Simulation summary

crystal	symmetry	case	method	remark	result	expt.
CO₂	Pbcn	external pressure of 3 GPa	GW (G0W0 from HSE06)	-	calculated lowest direct band-gap energy E_dir 10.88 eV	-
ordered In₀.₅Ga₀.₅P₀.₅Sb₀.₅	P222₁	-	PBEsol0	doubtful: the run may have ended in a false, metastable or unconverged electronic or spin state	calculated lowest direct band-gap energy E_dir 0.351 eV	-
Pb2ZrSnO6	P4/mmm	-	GW (G0W0 from HSE06)	-	calculated lowest direct band-gap energy E_dir 3.587 eV; median photon energy hν for optical transitions 7.287 eV	-
Ag2ZnI4	Aem2	-	HSE	-	calculated lowest direct band-gap energy E_dir 2.497 eV	-
α-B	-	+0.8% [112̄0] uniaxial strain	HSE03	-	calculated lowest direct band-gap energy E_dir 2.308 eV; hole effective mass mh* harmonically averaged over directions 0.274 m₀	B (amorphous): smallest direct gap 2.08 eV (298 K, onset of direct absorption, tentative assignment, 0.37 um film, optical absorption); unstrained B (β-rhombohedral, R-3m): hole mass 1.8 m_e
PbSnO₃	R3̄	-	PBE0-1/3	-	calculated lowest direct band-gap energy E_dir 5.674 eV	PbSnO3 (Fd-3m): band gap 2.8 eV (powder, UV-vis diffuse reflectance)
BeHgSnSe₄	I4̄	-	r2SCAN+D3(BJ)	-	calculated lowest direct band-gap energy E_dir 1.085 eV	-
C₁₄H₄S₁₂	P1̄	(001) plane strained biaxially by -3%	DD-r2SCANH	-	calculated lowest direct band-gap energy E_dir 2.528 eV	-
BaMg₂Hg₃O₆	C2/m	-	v2-sregTM	-	calculated lowest direct band-gap energy E_dir 2.208 eV	-
orthorhombic ZnGeN₂	Pna2₁	+2% [001] uniaxial strain	RS-DDH	-	calculated lowest direct band-gap energy E_dir 3.103 eV	unstrained ZnGeN2 (Pna21): band gap 3.42 eV (powder)
Be₂Zn₅S₇	R3m	-	HISS	-	calculated lowest direct band-gap energy E_dir 4.349 eV; hole effective mass mh* harmonically averaged over directions 0.547 m₀	-
SiGe4C3	I-42m	+4.5% biaxial strain in the (100) plane	DFT-LDA	-	calculated lowest direct band-gap energy E_dir 0.148 eV	-